Simulation summary

## tetragonal HYZn [P4/nmm, no. 129]
PBEsol results
density: 5.16 g/cc
DOS at the Fermi level: 0.38 per eV per atom

## monoclinic Ca$_{4}$MgN$_{6}$Si$_{2}$ [C2/m, no. 12]
r2SCAN results
ΔH$_{f}$: -1.33 eV/atom

## orthorhombic Hg$_{3}$Pb$_{3}$Y$_{2}$ [Pmmm, no. 47]
r2SCAN results
density: 11.27 g/cc
signed distance to the hull of all other phases (positive above): 2 meV per atom
cohesive energy E$_{c}$: 2.67 eV/atom
DOS at the Fermi level: 0.43 per eV per atom

## orthorhombic BiClS [Pnma, no. 62]
optB86b-vdW results
ΔH$_{f}$: -0.77 eV/atom
observed: formation enthalpy -207.5 kJ/mol (powder, 298 K, decomposition pressure measurements)

## NaLiZrF6 [P-31m]
HSE06 results
calculated smallest valence-to-conduction band separation at the same k-point: 9.20 eV

## rhombohedral Hf$_{3}$KN$_{4}$ [R3m, no. 160]
r2SCAN results
average volume per atom: 13.4 Å³/atom

## Ba2Cd [I4/mmm]
r2SCAN+rVV10 results
density: 4.66 g/cc
signed distance to the hull of all other phases (positive above): -10 meV per atom
cohesive energy E$_{c}$: 2.18 eV/atom
DOS at the Fermi level: 1.04 per eV per atom

## rhombohedral Ac$_{2}$H [R3m, no. 160]
r2SCAN+rVV10 results
maximum magnetic moment on an individual atom: 0.06 μB
magnetization: 0.06 T
abs(P(E$_{F}$)): 13 %
lowest energy among non-FM spin configurations, referenced to FM: 117 meV per magnetic atom